Calculated properties

crystal	symmetry	case	functional	atomic volume [Å³ per atom]	measured
cubic perovskite SrZrO3	-	-	rigid-ion Morse (force field)	14.4	SrZrO3 (Pnma): volume 13.79 Å³/atom (diffraction)
NiAgCu2Al2	P4mm	1 + 1 superlattice	MACE-MPA-0 (machine-learned potential)	13.3	-
HfTiCN	P3m1	superlattice with a 1 + 1 repeat	LDA	10.6	-
AlVO4	P6_3mc	-	optB88-vdW	21.7	-
wurtzite MgSe	P63mc	-	BLYP+D3	26.1	-
WMoSe4	P-6m2	-	SevenNet-0+D3(BJ) (machine-learned potential)	20.1	-
PtAg2Au2	P2/c	superlattice with a 2 + 2 repeat	PBE	17.2	-
FeCoPdNi	Pmmm	-	PBEsol	11.8	-
Pd2AgSn	Fm-3m	-	PBE	17.3	-
IrPtCo2Si4	Pm	superlattice with a 2 + 2 repeat	PBE	13.3	-
Sc2AlGaN4	P3m1	superlattice with a 2 + 2 repeat	PET-OMAD-S (machine-learned potential)	12.5	-
SnPbCSi	Pmm2	superlattice with a 3 + 3 repeat	PET-OMAD-S (machine-learned potential)	22.2	-